Q: What does GLLB-SC give for Al₂Sc₃BN₆ in P3m1, no. 156 (at the lattice parameters of Ga₃Al₂BN₆)?
A: The calculated energy gap is 4.96 eV.

Task: estimate the DFT (PBEsol) result for the indium gallium phosphide In₂Ga₅P₇ in R3m, no. 160 ([1-100] axis strained by +4.5%, remaining dimensions unchanged).
Answer: electron effective mass m* 0.08 m_0

Q: What does SCAN give for NiCoIn intermetallic in P6₃/mmc, no. 194 (at 16 gigapascals) (remark: doubtful)?
A: The maximum local spin moment is 1.385 μ_B.

Task: estimate the DFT (PBE) result for CSi₃ in P-4m2, no. 115 (at 9 gigapascals).
Answer: cell volume per atom 13.9 Å^3/atom

Task: estimate the PET-MAD-S 1.6 (machine-learned potential) result for ordered TiSi₀.₅Ge₀.₅ in Pmma, no. 51 (remark: doubtful: it relaxed to a cell whose proportions differ from the given one's by over 8%).
Answer: bulk elastic modulus 88 GPa

Task: estimate the DFT (PBEsol) result for GaIn₃As₃P in Amm2, no. 38.
Answer: enthalpy of formation -0.22 eV per atom

Q: What does DFT (PBE) give for MnFe2Co in Pmmm (-2.25% uniaxial strain along [100])?
A: The magnetic moment per atom is 2.02 μB per atom.

Q: What does DFT (PBEsol) give for zinc-blende CdTe in F-43m (-0.75% biaxial strain in the (001) plane)?
A: The lowest zone-center optical phonon frequency (negative if imaginary) is 143.6 cm-1.

Task: estimate the DFT (PBEsol) result for the bismuth tantalum oxide BiTaO₄ in I4₁/amd, no. 141.
Answer: enthalpy of formation -2.09 eV per atom

Task: estimate the RPBE result for ZrTiH2 in Pmmm (+1% uniaxial strain along [010]).
Answer: electronic density of states near the Fermi level (within about 0.2 eV) 0.605 states/eV per atom, average vF 2.755 10⁵ m/s, strain energy per atom 0.491 meV/atom and longitudinal stress in uniaxial tension (+) or compression (−) 1.149 GPa

Task: estimate the rev-vdW-DF2 result for NbAl intermetallic in Cmmm, no. 65 (remark: without LO-TO splitting).
Answer: highest phonon wavenumber at q = 0 (without LO–TO splitting) 312 cm-1

Task: estimate the DFT (PBEsol) result for Fe2CoNi in P4/mmm.
Answer: magnetic moment per atom 1.94 μB per atom

Task: estimate the DFT (LDA) result for the titanium bismuth sulfide TiBi₂S₆ in Fdd2, no. 43 (under biaxial strain of +0.75% in the (001) plane) (remark: doubtful: it relaxed to a cell whose proportions differ from the given one's by over 8%).
Answer: strain energy per atom 0.307 meV/atom and mean in-plane stress (negative in compression) 0.235 GPa

Task: estimate the MACE-MPA-0 (machine-learned potential) result for Sr2InTaO6 in P4/mmm.
Answer: bulk elastic modulus 147 GPa

Task: estimate the DFT (PBE) result for the barium lead titanium oxide BaPbTi₂O₆ in Cm, no. 8.
Answer: cell volume per atom 13.4 Å^3/atom

Q: What does LDA (VWN) give for MoRu intermetallic in P4/mmm, no. 123 (at the lattice parameters of TaRu)?
A: The electronic density of states near the Fermi level (within about 0.2 eV) is 1.661 states/eV per atom and the average vF is 3.858 10⁵ m/s.

Q: What does DFT (PBE) give for ordered PbGe₀.₅Sn₀.₅ in P3m1, no. 156 (at 3 gigapascals)?
A: The cell volume per atom is 33.7 Å^3/atom.

Q: What does DFT (LDA) give for TiVO4 in P21/c (-1.6% uniaxial strain along [100])?
A: The electronic density of states near the Fermi level (within about 0.4 eV) is 0.443 states/eV per atom, the degree of spin polarisation around EF is 77.35 % and the maximum local spin moment is 0.876 μ_B.

Task: estimate the DFT (PBE) result for the gallium sulfide GaS in I4/mcm, no. 140.
Answer: enthalpy of formation -0.52 eV per atom
As measured, GaS (P63/mmc) has a formation enthalpy of -210 kJ/mol (298 K).

Task: estimate the r2SCAN+D3(BJ) result for Bi-II (remark: doubtful).
Answer: electronic density of states near the Fermi level (within about 0.2 eV) 0.571 states/eV per atom and average vF 12.91 10⁵ m/s

Q: What does DFT (PBEsol) give for ordered Na₀.₅Li₀.₅O in P6₃/mmc, no. 194 (remark: without LO-TO splitting)?
A: The highest phonon wavenumber at q = 0 (without LO–TO splitting) is 738 cm-1.

Task: estimate the PBE0@PBE result for Zr₃Ge₃N₈ in R3, no. 146.
Answer: calculated minimum direct band gap 3.059 eV

Task: estimate the PET-MAD-S 1.6+D3(BJ) (machine-learned potential) result for Cs₂SiF₆ in Fm-3m, no. 225.
Answer: lowest zone-center optical phonon frequency (negative if imaginary) 77.44 cm-1

Task: estimate the DFT (PBE) result for MnFePtNi₉ intermetallic in Amm2, no. 38 (under biaxial strain of +2.4% in the (001) plane).
Answer: electronic density of states near the Fermi level (within about 0.4 eV) 1.119 states/eV per atom, degree of spin polarisation around EF -44.60 % and maximum local spin moment 3.271 μ_B